LDA gives Mo2Se3Te (space group P3m1, No. 156) ([0001] axis strained uniaxially by -0.75%) a volume of 20.5 Å^3/atom.

GFN1-xTB (tight binding) gives Mo3S8W (space group Pmm2, No. 25) (remark: doubtful: it relaxed to a cell whose proportions differ from the given one's by over 8%) a volume of 17.6 Å^3/atom.

LDA predicts that Al3As5Ga2 (space group R3m, No. 160) has a volume of 22.3 Å^3/atom.

PET-OMAD-S (machine-learned potential) predicts that monoclinic HfO2 (space group P21/c) has a volume of 11.3 Å^3/atom. When it is measured, the volume is 11.53 Å³/atom (diffraction).

bond-order (force field) gives CdTe2Zn (space group P3m1, No. 156) ([1-100] axis strained uniaxially by -0.8%) a volume of 30.6 Å^3/atom.

PET-OMat-S (machine-learned potential) predicts that TaNbWC3 (space group P-62c) has a volume of 11.9 Å^3/atom.

PBE+D3(BJ) gives S3SeSn2 (space group P3m1, No. 156) (ε_biax = -3% in the (11-20) plane) a volume of 22.3 Å^3/atom.

PBE predicts that MgNi14Pr3 (space group R3m, No. 160) has a volume of 14.3 Å^3/atom.

r2SCAN+rVV10 predicts that Mo3Se8W (space group Pmm2, No. 25) (ε_biax = -0.75% in the (010) plane) has a volume of 20.5 Å^3/atom.

SCAN predicts that wurtzite MgTe (space group P63mc) (-2% biaxial strain in the (11-20) plane) has a volume of 32.9 Å^3/atom. When unstrained MgTe (P63mc) is measured, the volume is 32.42 Å³/atom (diffraction).

PBE predicts that CaCdGe (space group P-62m) has a volume of 23.6 Å^3/atom.

RPBE+D3 gives SnSi2C3 (space group P3m1) (-1% biaxial strain in the (0001) plane) a volume of 12.5 Å^3/atom.

PBEsol predicts that CdS2Zn (space group P3m1, No. 156) (ε_biax = +0.5% in the (0001) plane) has a volume of 22.1 Å^3/atom.

PET-OMat-S (machine-learned potential) predicts that Hf2N4TiV (space group P4mm, No. 99) ([100] axis strained uniaxially by -1.2%) has a volume of 10.6 Å^3/atom.

GFN1-xTB (tight binding) gives graphite (C) (space group P63/mmc, No. 194) (ε_biax = -1% in the (0001) plane) a volume of 8.4 Å^3/atom. As measured, unstrained C (P63/mmc) has a volume of 8.82 Å³/atom (diffraction).

MACE-MPA-0 (machine-learned potential) predicts that Fe3PtNi4 (space group R-3m) (+1.5% biaxial strain in the (0001) plane) has a volume of 12.3 Å^3/atom.

AM05 predicts that PbSeSnTe (space group P4/mmm, No. 123) has a volume of 30.3 Å^3/atom.

PBE predicts that Ga2S3 (space group R-3c, No. 167) has a volume of 18.7 Å^3/atom. As measured, Ga2S3 (Cc) has a volume of 21.34 Å³/atom (294 K, diffraction).

r2SCAN predicts that NbRuSb half-Heusler has a volume of 19.5 Å^3/atom.

PBE gives Ga4O8Sn (space group C2/m, No. 12) (ε_biax = +3% in the (100) plane) a volume of 12.4 Å^3/atom.

PBE gives YZnIn (space group Imma) (-3% uniaxial strain along [010]) a volume of 22.1 Å^3/atom.

PBEsol gives MgDy (space group Pm-3m) a volume of 26.8 Å^3/atom. When it is measured, the volume is 27.13 Å³/atom (diffraction).

EAM (force field) predicts that CoNi2Cu2 (space group R3m) (at 15 GPa) has a volume of 10.5 Å^3/atom.

LDA predicts that B2 YZn (space group Pm-3m) has a volume of 20.9 Å^3/atom. Experiment gives it a volume of 22.90 Å³/atom (diffraction).

PBE predicts that AgLaO6V2 (space group P4/mmm, No. 123) has a volume of 11.4 Å^3/atom.

LDA gives ZrNbO4 (space group P4/mmm) a volume of 10.3 Å^3/atom.

LDA predicts that Ni3CuBi2 (space group P-6m2) has a volume of 15.2 Å^3/atom.

MACE-MPA-0 (machine-learned potential) gives Ge2Si2VW (space group P4mm, No. 99) a volume of 14.0 Å^3/atom.

PBEsol predicts that CdGe2MgO6 (space group Pmn21, No. 31) has a volume of 9.9 Å^3/atom.

r2SCAN+D3(BJ) predicts that sellaite (F2Mg) (ε_biax = -3.6% in the (001) plane) has a volume of 10.2 Å^3/atom. In the lab, unstrained F2Mg (P42/mnm) shows a volume of 10.88 Å³/atom (diffraction).

PBE predicts that CuGaO2 (space group R3m) (at 1.5 GPa) has a volume of 12.4 Å^3/atom. Experiment gives CuGaO2 (R-3m) at ambient pressure a volume of 11.32 Å³/atom (diffraction).

PBEsol gives HfN6Zr5 (space group P-6m2, No. 187) a volume of 11.7 Å^3/atom.